| Crystal | Space group | Case | measured | Method | Remark | Result |
|---|---|---|---|---|---|---|
| tetragonal Na3SbSe4 | I-42m, #121 | - | - | HSE06 | - | calculated smallest direct gap 2.644 eV |
| monoclinic Cu2GeS3 | - | - | - | PET-OMat-S (machine-learned potential) | - | lowest optical phonon at the zone centre (negative if imaginary) 59.56 cm⁻¹ |
| hexagonal AgCu3 | P-6m2, #187 | - | - | PBEsol | - | elastic constant C13 95.09 GPa; elastic constant C33 243.1 GPa; elastic constant C44 38.35 GPa; Drude plasma energy (mean over directions) 8.556 eV; Drude plasma energy (in the basal plane) 8.590 eV; Drude plasma energy (along c) 8.486 eV |
| monoclinic I2InRb | C2/c, #15 | - | - | PBEsol | - | transverse speed of sound in a polycrystal 1.019 km/s; elastic Debye temperature 96.62 K |
| orthorhombic Au3Ru | Cmmm, #65 | - | - | optB86b-vdW | - | volume 16 Å³ per atom |
| monoclinic AgGa2Zn5 | C2/m, #12 | at the lattice parameters of AgGa2Al5 | - | HSE03 | - | density of states within about 0.2 eV of the Fermi level 0.280 states/eV per atom |
| cubic Bi2Pd | Fm-3m, #225 | - | Bi2Pd (I4/mmm): volume 24.46 Å³/atom (diffraction) | optB88-vdW | - | volume 27 Å³ per atom |
| LT-Mo2O8Zr | - | biaxially strained by +1.6% in the (001) plane, cell otherwise fixed | - | r²SCAN | - | lowest optical phonon at the zone centre (negative if imaginary) 41.22 cm⁻¹; mean electronic relative permittivity 3.381; long-wavelength refractive index (mean over directions) 1.839 |
| Ag4SnSb | P4/mmm | +1.5% biaxial strain in the (110) plane | - | r²SCAN | doubtful | energy relative to the unstrained cell 2.389 meV/atom |
| LiHfIrGe | F-43m | on the lattice of LiHfIrSn | - | HSE06 | - | calculated band gap 1.2 eV |
| rhombohedral MoSe6SnZr | R3, #146 | - | - | r2SCAN+rVV10 | doubtful: the gap is so narrow that the bands may be crossed or inverted | calculated band gap 0.1 eV |
| CuBC4N4 | P-43m | -1.6% biaxial strain in the (001) plane | - | r²SCAN | without LO-TO splitting | top optical phonon 2317 cm⁻¹ |
| orthorhombic ordered Sc0.25Al0.75N | Amm2, #38 | (010) biaxial strain, ε = +2% | - | M06-HF | - | calculated smallest direct gap 9.648 eV |
| hexagonal N3Ta2W | P-62c, #190 | - | - | LDA | - | volume 11 Å³ per atom |
| SrCaRh4Sn4 | Cmmm | +3% uniaxial strain along [001] | - | HSE06 | - | calculated band gap 0.0 eV |
| Ti4CuAg | P4/mmm | - | - | r²SCAN | - | resistivity at 300 K 41 μΩ cm |
| monoclinic Cd4S3SeTe2Zn2 | C2, #5 | biaxially strained by -4.5% in the (001) plane, cell otherwise fixed | - | HSE06 | - | mean distance to the nearest neighbour 2.456 Å; shortest distance from Se to its first shell of neighbours 2.437 Å; longest distance from Se to its first shell of neighbours 2.578 Å |
| rhombohedral GaS | R-3m, #166 | uniaxial [0001] strain of -1.5%, laterally clamped | GaS (3-layer polytype, R-3m): band gap 2.55 eV (film, room-temperature photoluminescence) | evGW@r2SCAN | - | calculated band gap 2.7 eV |
| trigonal ordered Cs0.5Li0.5AgTe | P-3m1, #164 | - | - | PBEsol | doubtful | mean electronic relative permittivity 8.842; long-wavelength refractive index (mean over directions) 2.974 |
| orthorhombic AgGaTiZn | Pmmm, #47 | - | - | PET-OMat-S (machine-learned potential) | without LO-TO splitting | top optical phonon 239 cm⁻¹ |
| orthorhombic HfO3Sr | Cmcm, #63 | (010) biaxial strain, ε = +1.5% | unstrained HfO3Sr (cubic perovskite, Pm-3m): band gap 6.1 eV | DD-r2SCANH | - | calculated band gap 6.6 eV |
| rhombohedral ordered Hg0.2Cd0.8S0.2Te0.8 | R3m, #160 | - | - | r2SCAN+D3(BJ) | - | volume 33 Å³ per atom |
| Ba2SrZn | P4mm | - | - | HSE06 | - | bulk modulus 13 GPa |
| orthorhombic NO3Sr2Ta | Cmcm, #63 | (010) biaxial strain, ε = -1.2% | - | MACE-MPA-0 (machine-learned potential) | - | energy relative to the unstrained cell 3.056 meV/atom; mean in-plane stress, positive in tension -2.750 GPa |